Simulation summary

formula & space group & case & experiment & method & volume per atom [A^3/atom] \\
\hline
Ba2CuPd3Zn4 & C222, orthorhombic & - & - & DFT-PBEsol & 20.1 \\
MgO & Pm-3m & at 8 GPa & MgO (Fm-3m) at ambient pressure: volume = 9.34 Å³/atom (296 K, diffraction) & DFT-PBEsol & 8.7 \\